First-principles data

LDA run on In2TeSe [R3m, No. 160] (remark: doubtful) finished: elastic constant C44 = 13.87 GPa, Poisson's ratio (Hill average) = 0.275
PBE run on ReSSe [Imm2, No. 44] finished: density of states within about 0.4 eV of the Fermi level = 0.549 states/eV per atom, spin polarisation near the Fermi level = 15.24 %, largest spin moment on one atom = 0.520 μB
PBEsol run on K2NaInAs2 [Ibam, No. 72] finished: volume = 29.1 Å³ per atom [measured: volume = 29.26 Å³/atom (diffraction)]
PBEsol run on Rh3Co7 [P3m1, No. 156], (0001) plane strained biaxially by -1% (remark: doubtful) finished: energy relative to the unstrained cell = 4.196 meV/atom
PBE run on β-Si3N4, +2.25% uniaxial deformation along [0001] finished: mean transverse strain = -0.405 %
PBEsol run on YRh2 [Fd-3m], -2.25% biaxial strain in the (001) plane finished: energy relative to the unstrained cell = 12.89 meV/atom, mean in-plane stress, positive in tension = -5.574 GPa
PBE run on MnCdO2 [P4/mmm] (remark: not the ground state) finished: density = 6.585 g/cm³, mean distance to the nearest neighbour = 2.325 Å, lattice constant a = 3.288 Å, lattice constant c = 4.650 Å, mean distance from the Mn site to its 6 nearest neighbours = 2.325 Å
PET-OMAD-S (machine-learned potential) run on TaNbC2 [P4/mmm, No. 123] finished: bulk modulus = 290 GPa
PET-OMat-S (machine-learned potential) run on PtPdNi2 [R3m, No. 160] finished: elastic constant C44 = 68.60 GPa, Poisson's ratio (Hill average) = 0.324, longitudinal speed of sound in a polycrystal = 4.831 km/s, transverse speed of sound in a polycrystal = 2.463 km/s, elastic Debye temperature = 346.2 K
r²SCAN run on InSb-I finished: shear modulus (Hill average) = 21.91 GPa, Young's modulus (Hill average) = 56.07 GPa, elastic constant C11 = 62.20 GPa, elastic constant C12 = 32.43 GPa, elastic constant C44 = 28.39 GPa, Poisson's ratio (Hill average) = 0.279 [measured: shear modulus = 22.1 GPa (isotropic average of measured elastic constants), Young's modulus = 61.9 GPa (zincblende, isotropic polycrystal average), C11 = 69.18 GPa (single crystal, 0 K, ultrasonic pulses), C12 = 36.45 GPa (300 K, ultrasound), C44 = 31.07 GPa (single crystal, 200 K), Poisson's ratio = 0.298 (isotropic average of measured elastic constants)]
r²SCAN run on CdPbSSe [P3m1, No. 156] (remark: without LO-TO splitting) finished: highest zone-center phonon frequency = 267 cm⁻¹
PBE run on HfZrTi2Si8 [Cm, No. 8], (001) plane strained biaxially by +0.8% finished: theoretical band gap = 0.00 eV
HSE06 run on gamma′-Co4N finished: theoretical band gap = 0.00 eV
GFN1-xTB (tight binding) run on NbW2MoS8 [Pmm2, No. 25], (010) plane strained biaxially by -1% finished: volume = 16.7 Å³ per atom
HSE06@PBE run on stannite Ag2ZnSnS4 finished: theoretical band gap = 1.30 eV
LDA run on Tl3BiCl6 [Fm-3m] finished: lowest optical phonon at the zone centre (negative if imaginary) = -80.49 cm⁻¹
PBEsol run on AlN [Fm-3m, No. 225] finished: theoretical smallest direct gap = 5.536 eV [measured: AlN (F-43m): smallest direct gap = 5.93 eV (film, spectroscopic ellipsometry)]
rigid-ion Morse (force field) run on CuAlTi2O6 [R3, No. 146], -1% uniaxial deformation along [1-100] (remark: without LO-TO splitting) finished: highest zone-center phonon frequency = 853 cm⁻¹
PBE run on Ag3Cu3Sn2 [Pmm2], -0.75% biaxial strain in the (100) plane finished: volume = 17.0 Å³ per atom
r²SCAN run on HfTi2IrSi4 [Pm, No. 6], (001) plane strained biaxially by +2.4% finished: density of states within about 0.2 eV of the Fermi level = 0.457 states/eV per atom, energy relative to the unstrained cell = 12.35 meV/atom, mean in-plane stress, positive in tension = 5.559 GPa
r²SCAN run on Ca2Hg2CTe [P-6, No. 174] finished: density of states within about 0.4 eV of the Fermi level = 0.276 states/eV per atom
EAM (force field) run on Fe [I4/mmm, No. 139], -1.2% uniaxial deformation along [001] finished: highest zone-centre vibration of the computed cell = 258.2 cm⁻¹
PBEsol run on Zr4Al2CO [P-3m1, No. 164], at the lattice parameters of Ti4Al2CO finished: mean distance to the nearest neighbour = 2.292 Å, mean distance from the Zr site to its 3 nearest neighbours = 2.157 Å
RPBE run on CdCrO4 [I41/amd, No. 141] finished: mean electron effective mass = 4.59 electron masses
PET-OMat-S (machine-learned potential) run on Hf3VCN3 [I4mm], -1% biaxial strain in the (001) plane finished: volume = 11.2 Å³ per atom
PBEsol run on NaBr [Fm-3m], on the lattice of NaCl finished: mean electronic relative permittivity = 3.146, long-wavelength refractive index (mean over directions) = 1.774, birefringence (extraordinary less ordinary index) = 0.000 [measured: unstrained NaBr (B1, Fm-3m): refractive index = 1.6412 (at 589 nm); unstrained NaBr (NaCl structure, Fm-3m): electronic permittivity = 2.62 (square of refractive index)]
PBEsol run on BaSrHg10 [P6/mmm, No. 191] finished: formation energy = -0.29 eV per atom
HSE06@PBE run on Sb2Te3, sheet, +2% biaxial strain in its plane finished: theoretical smallest direct gap = 1.185 eV
GW (G0W0 from PBE) run on Ga2AlAsSb2 [Imm2, No. 44], under +4.5% shear between [001] and [100] (remark: doubtful: the gap is so narrow that the bands may be crossed or inverted) finished: theoretical band gap = 0.07 eV
PBE+U run on K3Mn2NiO6 [P-1] finished: net magnetic moment = 0.58 μB per atom
MACE-MPA-0 (machine-learned potential) run on In2GaP3 [P3m1] finished: volume = 24.8 Å³ per atom
PBEsol run on InGaAl2Sb4 [Cm, No. 8] finished: volume = 30.4 Å³ per atom